DFT results

At the PBEsol level, Mo₃B₂ (molybdenum boride) [P4/mbm] shows a volume of 11.2 Å³ per atom. At the vdW-DF2 level, ScAgTe2 [P-3m1] shows an enthalpy of formation of -0.78 eV/atom. At the r2SCAN level, Mg₃HgSe₄ (magnesium mercury selenide) [R3̄m] shows a calculated band gap of 0.52 eV. According to PET-OMAD-S (machine-learned potential), TaTi₃Au₂ intermetallic [Amm2] (remark: without LO-TO splitting) has a highest-frequency Γ mode without LO–TO splitting of 283 cm-1. At the WC level, Zr₃ZnN (zirconium zinc nitride) [Pm3̄m] (using the Ti₃ZnN cell parameters) shows a DOS near E_F (about ±0.2 eV) of 0.460 states/eV per atom. According to r2SCAN, Ru₂RhNiAl₄ intermetallic [Pmm2] (uniaxial strain ∥ [100]: -2%) (remark: doubtful: the average over energy may be far from the value at the Fermi level itself, and can even change the other way) has a DOS near E_F (about ±0.2 eV) of 0.208 states/eV per atom. According to PBEsol, Cd1 Ge2 Sb4 Zn1 [I4̄] has a lowest q = 0 optical phonon frequency ν_opt (minus sign if imaginary) of 38.65 cm-1. According to HISS, CdZn3S2Se2 [Pm] (remark: without LO-TO splitting) has a highest-frequency Γ mode without LO–TO splitting of 327 cm-1. According to PBEsol, MgAgPdAu intermetallic [Pmmm] has a lowest q = 0 optical phonon frequency ν_opt (minus sign if imaginary) of 104.7 cm-1, an electron-phonon coupling constant λ of 0.105 and a mean free path l_e of conduction electrons at 300 K of 42.38 nm. At the LDA level, CsRb₂KH₄ (cesium rubidium potassium hydride) [Cmmm] shows a volume of 24.2 Å³ per atom. According to r2SCAN, Mg₃V₂O₈ (magnesium vanadium oxide) [Cmce] has a maximum distance from O to its first-shell neighbors of 1.793 Å. According to HSE06+D3(BJ), F1 Li1 O3 S1 [C2/m] (biaxially strained by +1.5% in the (001) plane) has a calculated minimum direct energy gap of 8.134 eV, an E_strain of 0.950 meV per atom and an average in-plane stress (σ_xx + σ_yy)/2 (tensile > 0) of 0.805 GPa. At the HSE06@PBE level, LiBaSb (lithium barium antimonide) [P6̄m2] shows a calculated minimum direct energy gap of 1.221 eV. According to PBEsol, O6 Pb2 Sb1 Y1 [C2/m] (+1.5% [001]/[010] shear strain) has a calculated band gap of 2.21 eV. According to LDA, YMoO3 [Pnma] (remark: not the ground state) has a DOS near E_F (about ±0.4 eV) of 0.637 states/eV per atom, a near-E_F spin polarization of 13.31 % and a largest single-site spin moment (m_max) of 0.937 μB. At the rSCAN level, B2 VRu shows a volume of 13.3 Å³ per atom. As measured, VRu (Pm-3m) has a volume of 13.37 Å³/atom (diffraction). According to HSE06, H1 S1 Y1 [P6₃/mmc] (biaxially strained by +1% in the (112̄0) plane) has an ε_zz (z normal to the (112̄0) plane) of -0.451 %. At the PET-MAD-S 1.6 (machine-learned potential) level, Ba3 S2 Se1 [P3̄m1] shows a volume of 34.2 Å³ per atom. According to PBEsol, As1 Mg1 P1 Sn1 [R3m] has a bulk elastic modulus of 50 GPa. According to PBEsol, C1 Ge3 [R3m] has a ρ(300 K) of 57.5 μΩ·cm. According to LDA, F6 I1 Rb1 [R3̄m] (remark: doubtful: it includes the strain energy of another functional's geometry) has an enthalpy of formation of -2.23 eV/atom. According to r2SCAN, Ge5 Se6 [C2/m] has a volume of 22.9 Å³ per atom. At the HSE06+D3 level, Cl4 Ge1 [I4̄2m] (remark: without LO-TO splitting) shows a highest-frequency Γ mode without LO–TO splitting of 441 cm-1. At the r2SCAN level, C3 In2 N6 [C2/m] shows a density of 4.557 g/cc, an average distance from each atom to its closest neighbor of 1.391 Å, an a of 13.60 Å, a b of 3.619 Å, a unit-cell edge length c of 5.178 Å and a β (conventional cell) of 90.22 °. At the PET-OMAD-S (machine-learned potential) level, CsSnH (cesium tin hydride) [Ama2] shows a lowest q = 0 optical phonon frequency ν_opt (minus sign if imaginary) of 40.64 cm-1. According to HSE06, Ca6 S1 Se3 Te2 [C2/m] has a calculated minimum direct energy gap of 2.673 eV and a directional harmonic mean hole mass ⟨1/m_h*⟩⁻¹ of 0.402 mₑ. At the MACE-MPA-0 (machine-learned potential) level, V₂AlC MAX phase (biaxially strained by -1.5% in the (112̄0) plane) shows a lowest q = 0 optical phonon frequency ν_opt (minus sign if imaginary) of 109.2 cm-1. At the GAM level, CsOsF₆ (cesium osmium fluoride) [R3̄] (uniaxial strain ∥ [11̄00]: -1.5%) shows a net magnetization of 0.38 μB per atom. According to r2SCAN, HfPb2GeO8 [Cmm2] has an enthalpy of formation of -1.82 eV/atom. According to PBEsol, NbNiAg intermetallic [P6₃/mmc] has a volume of 14.6 Å³ per atom. According to r2SCAN, Mg₅ZnO₆ (magnesium zinc oxide) [P4/mmm] has a volume of 9.3 Å³ per atom. At the r2SCAN level, Ge3 Si1 [P3m1] shows an enthalpy of formation of 0.02 eV/atom.